Computed values

As measured, unstrained Co (Fm-3m) has a volume of 11.13 Å³/atom (291 K, diffraction).
Q: What does PET-OMat-S (machine-learned potential) give for Co [Fm-3m] (under uniaxial strain of -1% in the [110] direction)?
A: The V/N is 10.8 Å³ per atom.

Task: estimate the GGA-PBE result for Pr5V2As6 [Pbam].
Answer: V/N 25.3 Å³ per atom

Q: What does PET-OMat-S+D3(BJ) (machine-learned potential) give for GaBP2 [R3m] (-1.5% biaxial strain in the (0001) plane)?
A: The V/N is 15.2 Å³ per atom.

Task: estimate the WC result for LiTlSnSb2 [P-4m2].
Answer: V/N 34.1 Å³ per atom

Experimentally, unstrained CuSe (P63/mmc) has a volume of 19.31 Å³/atom (diffraction).
Q: What does r²SCAN give for klockmannite CuSe (under biaxial strain of -0.75% in the (0001) plane)?
A: The V/N is 19.7 Å³ per atom.

Q: What does rev-vdW-DF2 give for ordered Sn0.25Ge0.75Se [Pm]?
A: The V/N is 24.4 Å³ per atom.

Q: What does GGA-PBE give for ordered InSb0.25As0.75 [Cmmm]?
A: The V/N is 25.1 Å³ per atom.

Task: estimate the PBE+D3 result for ordered Cd0.5Zn0.5S [P-4m2].
Answer: V/N 22.1 Å³ per atom

Experimentally, Si (Fd-3m) has a volume of 20.02 Å³/atom (298 K, diffraction).
Task: estimate the optB88-vdW result for hexagonal diamond Si [P63/mmc].
Answer: V/N 21.0 Å³ per atom

Measurements on unstrained MgSiO3 (Pbca) find a volume of 10.42 Å³/atom (diffraction).
Task: estimate the GGA-PBE result for high-temperature clinoenstatite (MgSiO3) [C2/c] (under biaxial strain of +1.5% in the (001) plane).
Answer: V/N 11.4 Å³ per atom

Q: What does PET-OMat-S (machine-learned potential) give for Zr6GaSn [P-6m2] (under biaxial strain of -1% in the (0001) plane)?
A: The V/N is 21.3 Å³ per atom.

Task: estimate the GGA-PBEsol result for MgCdZn4O6 [Cm].
Answer: V/N 12.5 Å³ per atom